| Formula | Space group | System | Functional | Remark | Result | measured |
|---|---|---|---|---|---|---|
| rhombohedral As6In7P | R3m, rhombohedral | P = 2 GPa | HISS+SOC | - | cell volume per atom 27 Å3/atom | - |
| orthorhombic C4HfNbTi2 | Cmmm, orthorhombic | - | PET-MAD-S 1.6 (machine-learned potential) | without LO-TO splitting | maximum zone-center phonon frequency (no LO-TO splitting) 757 cm-1 | - |
| trigonal Mg2SSe3Zn2 | P3m1, trigonal | +1% axial strain in the [11-20] direction | GGA-PBEsol | - | lowest zone-center optical phonon frequency (negative if imaginary) 36.43 cm-1; orientationally averaged electronic relative permittivity ε_r,∞ 5.773; direction-averaged n(0) 2.403 | - |
| delafossite AgInO2 | R-3m, rhombohedral | +2.4% axial strain in the [1-100] direction | r²SCAN | - | lowest zone-center optical phonon frequency (negative if imaginary) 81.34 cm-1 | - |
| monoclinic S3Sc2 | C2/m, monoclinic | - | r²SCAN | without LO-TO splitting | maximum zone-center phonon frequency (no LO-TO splitting) 357 cm-1 | - |
| orthorhombic ClN3 | Cmc2_1, orthorhombic | - | HSE06+D3 | without LO-TO splitting | maximum zone-center phonon frequency (no LO-TO splitting) 2338 cm-1 | - |
| GaAl3N4 | R3m | -2% biaxial strain in the (0001) plane | evGW@r2SCAN | - | theoretical energy band gap 4.5 eV | Al0.75Ga0.25N (alloy, wurtzite, P63mc): band gap = 5.25 eV (film, 300 K, deep-UV photoluminescence) |
| orthorhombic Au3CuNb4V2 | Amm2, orthorhombic | - | r2SCAN+SOC | - | density of electronic states g(E) within roughly 0.4 eV on either side of the Fermi level 0.681 states/eV per atom | - |